DFT results

compound	space group	functional	K_0 [GPa]	experiment
tetragonal chromium monoboride	I41/amd	r2SCAN	270	CrB (Cmcm): bulk modulus = 269 GPa (powder, X-ray diffraction under hydrostatic compression)
Sr2NbO4	Cmce	r2SCAN	140	-